DFT results

CsCl-type RuGa
functional: r2SCAN+D4
spin moment of ruthenium: 0.00 μB

9R-barium ruthenium trioxide
functional: MS2
spin moment of ruthenium: 0.79 μB

rutile-type ruthenia
functional: GGA-PBE
spin moment of ruthenium: 0.00 μB

layered perovskite SRO214
functional: HSE06+D3
spin moment of ruthenium: 0.99 μB

Ba4Ru3O10 (#64)
functional: rVV10
spin moment of ruthenium: 0.86 μB
expt.: ordered moment 1 μB (for Ru, neutron powder diffraction)